## Zr₂TaWN₂ (P4mm, No. 99)
PET-OMat-S (machine-learned potential) results
G_Hill: 55.78 GPa
isotropic Young's modulus in the Voigt–Reuss–Hill (VRH) scheme: 147.2 GPa
elastic tensor component C11: 305.6 GPa
elastic tensor component C12: 178.7 GPa
elastic tensor component C13: 100.5 GPa
elastic tensor component C33: 108.1 GPa

## alpha-aluminium
r2SCAN results
N(E) within ~0.4 eV of E_F: 0.388 states/eV per atom

## CoCuAl₂ (Fm-3m, No. 225)
EAM (force field) results
average volume per atom: 13 Å³ per atom

## Zr₂Ag (I4/mmm, No. 139), biaxial ε_∥ = +0.75%, (001) plane
EAM (force field) results
remark: doubtful: it relaxed to a cell whose proportions differ from the given one's by over 8%
average volume per atom: 21 Å³ per atom
observed: unstrained Zr2Ag (I4/mmm): volume 21.08 Å³/atom (diffraction)

## Cd₂TeS (P-4m2, No. 115)
PBE results
CdTe–CdS mixing energy (F-43m endmembers as reference): 37.82 meV atom⁻¹

## Ag₂InSn (P4/mmm, No. 123)
SevenNet-0 (machine-learned potential) results
remark: doubtful: it relaxed to a cell whose proportions differ from the given one's by over 8%; without LO-TO splitting
top zone-centre optical mode: 99 cm-1

## HfRh3 (Pm-3m), -1.2% biaxial strain in the (001) plane
PBE+SOC results
N(E) within ~0.2 eV of E_F: 0.853 states/eV per atom
Fermi-surface average of v_F: 4.373 10⁵ m/s

## scheelite strontium tungsten oxide (I4₁/a, No. 88)
PBEsol results
bulk modulus: 72 GPa
observed: bulk modulus 64 GPa

## Ge₂Si (I4₁/amd, No. 141), biaxial ε_∥ = +3%, (001) plane
PBEsol results
elastic strain energy: 16.20 meV atom⁻¹
mean in-plane stress σ_∥ (positive = tensile): 3.790 GPa

## hcp titanium, biaxial ε_∥ = -0.8%, (0001) plane
GFN1-xTB (tight binding) results
remark: without LO-TO splitting
top zone-centre optical mode: 303 cm-1

## alpha-calcium metal, biaxial ε_∥ = +2%, (111) plane
r2SCAN results
phonon-limited in-plane resistivity ρ_ab at 300 K: 5.674 uOhm cm
c-axis resistivity due to electron-phonon scattering at 300 K: 5.178 uOhm cm
electronic mean free path at T = 300 K: 26.11 nm
observed: unstrained Ca (fcc, Fm-3m): resistivity 3.4 μΩ cm (293 K)

## L10 PdAu
LDA results
bulk modulus: 208 GPa

## ilmenite magnesium titanium trioxide
r2SCAN results
theoretical band gap E_g: 4.2 eV
observed: band gap 3.7 eV (geikielite)

## Ruddlesden-Popper Ba₂ZrO₄
PBEsol results
remark: without LO-TO splitting
top zone-centre optical mode: 532 cm-1

## BaMg₂Bi₂ (P-3m1, No. 164)
PBEsol results
G_Hill: 22.54 GPa
isotropic Young's modulus in the Voigt–Reuss–Hill (VRH) scheme: 55.78 GPa
elastic tensor component C11: 66.64 GPa
elastic tensor component C12: 21.00 GPa
elastic tensor component C13: 20.95 GPa

## Pt2Cu3 (P-3m1)
PBEsol results
average volume per atom: 15 Å³ per atom

## MoNb₂N₃ (P-6m2, No. 187)
PBEsol results
mass density: 8.615 g cm⁻³
⟨d_NN⟩: 2.192 Å
a-axis length: 2.912 Å
unit cell dimension c: 8.500 Å
⟨d_NN⟩ (Mo site, 6-fold coordination): 2.175 Å

## LiPd₂Sn (Fm-3m, No. 225)
r2SCAN+rVV10 results
N(E) within ~0.2 eV of E_F: 0.376 states/eV per atom
Fermi-surface average of v_F: 9.195 10⁵ m/s

## VWSi (F-43m, No. 216)
LDA results
net magnetization: 0.3 μB per atom

## cadmium diarsenide (CdAs₂) (I4₁22, No. 98), biaxial ε_∥ = -0.8%, (001) plane
PBE+D3 results
average volume per atom: 25 Å³ per atom

## rocksalt barium monosulfide, at 2 GPa
MACE-MPA-0 (machine-learned potential) results
average volume per atom: 32 Å³ per atom
observed: BaS (Fm-3m) at ambient pressure: volume 32.58 Å³/atom (diffraction)

## InAl (Fd-3m, No. 227)
r2SCAN results
average volume per atom: 22 Å³ per atom

## BeZnS₂ (P-4m2, No. 115), +1% strain along [100], no Poisson relaxation
PBEsol results
hole eff. mass (directional harmonic avg.): 0.433 m₀
elastic strain energy: 0.528 meV atom⁻¹
longitudinal stress in uniaxial tension (+) or compression (−): 1.526 GPa

## MgZnO₂ (R3m, No. 160), biaxial ε_∥ = +1.5%, (0001) plane
LDA results
average volume per atom: 12 Å³ per atom